Calculated properties

LaLuSe$_{3}$ in Pnma | DFT-PBEsol | lowest optical phonon at the zone centre (negative if imaginary) 28.36 cm⁻¹ | mean electronic relative permittivity 8.661 | long-wavelength refractive index (mean over directions) 2.943
La2PSe in P4/mmm | DFT-r2SCAN | volume 28.1 Å³ per atom
Ga$_{2}$SeTe$_{2}$ in Imm2, (001)-plane biaxial strain: +2% | DFT-PBEsol | calculated smallest direct gap 0.894 eV [experiment: unstrained Ga2SeTe2 (defect zincblende with ordered vacancy planes, F-43m): band gap 1.22 eV (optical transmission and reflectance)]
TiAs$_{2}$O$_{6}$Cl$_{2}$ in P-3 | HSE06+D3(BJ) | calculated band gap 4.97 eV
La$_{2}$IrAg in P4/mmm | DFT-r2SCAN | energy of formation -0.46 eV per atom
Cu3Si in P2/m, on the lattice of Pt3Si | DFT-HSE06 | calculated band gap 0.00 eV
VTaNbC$_{3}$ in Imm2 | HISS+SOC | calculated band gap 0.00 eV
Ni$_{5}$PtCo$_{2}$ in I4/mmm | DFT-PBEsol | volume 11.1 Å³ per atom
InGa$_{3}$As$_{2}$Sb$_{2}$ in Amm2 | DFT (LDA) | calculated band gap 0.00 eV
Zn$_{7}$Sb in P-6m2 | DFT-PBEsol (remark: without LO-TO splitting) | top optical phonon 199 cm⁻¹
SnB2TiS6 in R-3, +0.5% biaxial strain in the (0001) plane | PET-OMat-S (machine-learned potential) | volume 20.4 Å³ per atom
Ba$_{2}$Sr$_{2}$AsBiO in Imm2 | r2SCAN+D3(BJ)-ATM | calculated band gap 1.05 eV
Ga$_{3}$AlN$_{4}$ in I-42m | DFT-PBEsol | lowest optical phonon at the zone centre (negative if imaginary) 201.7 cm⁻¹
AlInSi2O7 in C2 | SG4 | mean electronic relative permittivity 3.336 | long-wavelength refractive index (mean over directions) 1.827
m-lanthanum niobate | DFT-r2SCAN | static permittivity 23.7 [experiment: static permittivity 19.3 (ceramic, at microwave frequency)]
Zr$_{2}$TiS$_{3}$H$_{3}$Cl$_{3}$ in Cm | MACE-MPA-0+D3(BJ) (machine-learned potential) | shear modulus (Hill average) 21.61 GPa | Young's modulus (Hill average) 56.34 GPa | Poisson's ratio (Hill average) 0.303
Sc$_{2}$Pt$_{3}$Al in R-3m | DFT-PBEsol | energy of formation -1.15 eV per atom
Pb$_{6}$S$_{2}$Te$_{3}$Se in Amm2 | DFT-r2SCAN | mean electron mass 0.42 electron masses
La$_{2}$Pd$_{2}$PAsO$_{2}$ in P4mm | DFT-r2SCAN | volume 18.3 Å³ per atom
SrCa$_{3}$Rh$_{6}$Zn$_{2}$ in R3m | DFT-PBEsol | density of states within about 0.4 eV of the Fermi level 0.869 states/eV per atom | shear modulus (Hill average) 41.95 GPa | Young's modulus (Hill average) 112.1 GPa | highest zone-centre vibration of the computed cell 256.5 cm⁻¹ | energy of mixing from Sr2Rh3Zn and Ca2Rh3Zn in the R-3m structure 4.646 meV/atom | Poisson's ratio (Hill average) 0.337
CaAl$_{2}$PtPb in Fmm2 | N12 | volume 21.4 Å³ per atom
SeOF$_{2}$ (seleninyl fluoride) in Pca2$_{1}$, pressure: 2 GPa | r2SCAN+D3(BJ) | calculated smallest direct gap 4.296 eV
NaOsF6 in R-3 | DFT-HSE06 | lowest optical phonon at the zone centre (negative if imaginary) -80.85 cm⁻¹
BaTiAsPS8 in P3 | optB88-vdW | hole mass (harmonic mean over directions) 1.022 m_e